Simulation summary

Pt3PdGe4 [Pm], +2% uniaxial strain along [010], other dimensions held
functional: GGA-PBE
calculated band gap: 0.00 eV

rhombohedral ordered Ga0.5Al0.5Sb [R3m, no. 160]
functional: GGA-PBEsol
volume: 28.9 Å³ per atom

BaSrF4 [Fd-3m]
functional: GGA-PBE
density: 4.468 g/cm³
mean distance to the nearest neighbour: 2.585 Å
lattice constant a: 12.14 Å

MoPt2-type VNi2
functional: GGA-PBE
volume: 11.4 Å³ per atom
expt.: volume = 11.57 Å³/atom (diffraction)

monoclinic YScSi2O7 [C2, no. 5], biaxial ε∥ = +1%, (001) plane
functional: GGA-PBE
volume: 12.6 Å³ per atom

orthorhombic RbCaBr2I [Pmma, no. 51], uniaxial strain ∥ [001]: +2.4%, transverse dimensions constant
functional: PET-OMat-S+D3(BJ) (machine-learned potential)
energy relative to the unstrained cell: 2.329 meV/atom
uniaxial stress, positive in tension: 0.775 GPa

monoclinic CsSrCl3 [Cm, no. 8], uniaxially strained by -1.5% along [100]
functional: GGA-PBEsol
remark: doubtful
hole mass (harmonic mean over directions): 2.135 m_e

cubic Cd3SiO [Pm-3m, no. 221]
functional: r²SCAN
volume: 18.9 Å³ per atom